{"compound": "Ta2Nb4C3", "space_group": "C2/m", "system": "ordering with C2/m symmetry, 44% of pairs unlike", "method": "MACE-MPA-0 (machine-learned potential)", "volume [Å³/atom]": 14.0}
{"compound": "Cu3NF3", "space_group": "Pm-3m", "method": "GGA-PBEsol", "volume [Å³/atom]": 10.2}
{"compound": "ScAg2Mg", "space_group": "Fm-3m", "method": "WC", "volume [Å³/atom]": 18.5}
{"compound": "rhombohedral silver bismuth diselenide", "space_group": "R-3m", "method": "revPBE+D3(BJ)", "volume [Å³/atom]": 23.7, "expt.": "volume = 24.77 Å³/atom (diffraction)"}
{"compound": "hcp platinum", "system": "biaxial ε∥ = +4.5%, (0001) plane", "method": "GGA-PBE", "volume [Å³/atom]": 16.2, "expt.": "unstrained Pt (Fm-3m): volume = 15.09 Å³/atom (diffraction)"}
{"compound": "BaPbNb2O6", "space_group": "P4/mmm", "system": "ordering with P4/mmm symmetry, 33% of pairs unlike", "method": "GGA-PBEsol", "volume [Å³/atom]": 13.3}
{"compound": "stannic selenide (SnSe2)", "space_group": "P4_2/mnm", "method": "PET-OMAD-S+D3(BJ) (machine-learned potential)", "volume [Å³/atom]": 26.4, "expt.": "SnSe2 (P-3m1): volume = 25.73 Å³/atom (diffraction)"}
{"compound": "ordered Sn0.5Ge0.5O2", "space_group": "Cmmm", "system": "biaxial ε∥ = -2%, (001) plane", "method": "GGA-PBEsol", "volume [Å³/atom]": 10.5}
{"compound": "TaSnSe4", "space_group": "P-6m2", "method": "PBE+D3(BJ)", "volume [Å³/atom]": 22.8}
{"compound": "TiAs", "space_group": "P63/mmc", "system": "started as P63/mmc", "method": "PET-OMat-S (machine-learned potential)", "volume [Å³/atom]": 17.5}
{"compound": "Pb6SnSe7", "space_group": "I4/mmm", "method": "GGA-PBE", "volume [Å³/atom]": 29.7}
{"compound": "Ge3Si", "space_group": "R3m", "method": "GFN1-xTB (tight binding)", "volume [Å³/atom]": 23.7}
{"compound": "strontium zirconium trioxide (SrZrO3)", "space_group": "Imma", "method": "r²SCAN", "volume [Å³/atom]": 15.5, "expt.": "SrZrO3 (Pnma): volume = 13.79 Å³/atom (diffraction)"}
{"compound": "α-quartz SiO2", "space_group": "P3221", "method": "DFT-LDA", "volume [Å³/atom]": 11.8, "expt.": "volume = 12.55 Å³/atom (diffraction)"}
{"compound": "HfZrO4", "space_group": "Pc", "method": "DFT-LDA", "volume [Å³/atom]": 10.9}
{"compound": "AlVGe2", "space_group": "R3m", "system": "under 20 GPa pressure", "method": "PET-MAD-S 1.6 (machine-learned potential)", "remark": "doubtful", "volume [Å³/atom]": 13.2}
{"compound": "Cu2ZnSnS3Se", "space_group": "P1", "system": "uniaxial [010] strain of +3.6%", "method": "PET-MAD-S 1.6 (machine-learned potential)", "volume [Å³/atom]": 20.8}
{"compound": "W2F5", "space_group": "P4/mmm", "method": "GGA-PBE", "volume [Å³/atom]": 18.5}
{"compound": "V6Co16GeSi6", "space_group": "Fm-3m", "method": "GGA-PBE", "volume [Å³/atom]": 11.4}
{"compound": "In2AlGaN4", "space_group": "P3m1", "system": "uniaxial [11-20] strain of +0.8%", "method": "SevenNet-l3i5 (machine-learned potential)", "volume [Å³/atom]": 13.6}
{"compound": "TiSiC2", "space_group": "P3m1", "method": "GGA-PBEsol", "volume [Å³/atom]": 11.5}
{"compound": "manganous sulfide (MnS)", "space_group": "P6_3/mmc", "method": "GGA-PBEsol", "volume [Å³/atom]": 13.4, "expt.": "MnS (F-43m): volume = 21.95 Å³/atom (diffraction)"}
{"compound": "HfSiC2", "space_group": "P3m1", "method": "GGA-PBEsol", "volume [Å³/atom]": 12.9}
{"compound": "ordered AlTe0.5Se0.5", "space_group": "R3m", "method": "PET-OMAD-S+D3(BJ) (machine-learned potential)", "volume [Å³/atom]": 26.0}